Computed values

| compound | space group | system | functional | remark | E_form [eV per atom] | measured |
|---|---|---|---|---|---|---|
| TiCo | Pm-3m | - | PET-OMat-S (machine-learned potential) | not the ground state | -0.40 | formation enthalpy = -82.6 kJ/mol (298 K, direct synthesis calorimetry) |
| BaHg2CTe | P3m1 | - | PET-MAD-S 1.6 (machine-learned potential) | - | 0.13 | - |
| monoclinic NiP2 | C2/c, #15 | - | PET-OMat-S (machine-learned potential) | - | -0.36 | formation enthalpy = -40 kcal/mol (298 K) |
| tetragonal V3Pt5C2 | P4/mbm, #127 | - | DFT-PBE | - | 0.17 | - |
| monoclinic ordered ZrGe0.5Si1.5 | C2/m, #12 | - | rSCAN | doubtful: it includes the strain energy of another functional's geometry | -0.66 | - |
| monoclinic BiSbSeTe2 | Pm, #6 | - | PET-OMAD-S+D3(BJ) (machine-learned potential) | - | -0.22 | - |
| Mo3SnSe8 | - | ultrathin sheet | DFT (LDA) | doubtful: it includes the strain energy of another functional's geometry | -0.36 | - |
| rhombohedral MgCd2Zn2Te5 | R3m, #160 | - | PBE+D3(BJ) | - | -0.53 | - |
| monoclinic Pt3Se2Te4 | C2/m, #12 | ordered C2/m structure with 50% unlike-atom pairs | PBE+D3(BJ) | - | -0.37 | - |
| orthorhombic Na3AlCSe | Ima2, #46 | - | SevenNet-0+D3(BJ) (machine-learned potential) | - | -0.21 | - |
| monoclinic ordered Sn0.125Si0.375Ge0.5 | Cc, #9 | - | DFT-PBE | - | 0.08 | - |
| tetragonal Zr3Ga2 | P4/mbm, #127 | - | PW91 | doubtful: it includes the strain energy of another functional's geometry | -0.54 | - |
| tetragonal Co6Zn2CSe | P4/mmm, #123 | - | DFT-PBEsol | - | 0.44 | - |
| monoclinic In4AlSb2As3 | C2, #5 | - | LAK | doubtful: it includes the strain energy of another functional's geometry | -0.38 | - |
| trigonal ordered Ge0.5Si0.5O2 | P-3m1, #164 | - | DFT (r2SCAN) | doubtful: it includes the strain energy of another functional's geometry | -2.27 | - |
| tetragonal CuCo2Ni | P4/mmm, #123 | - | optB88-vdW | - | 0.12 | - |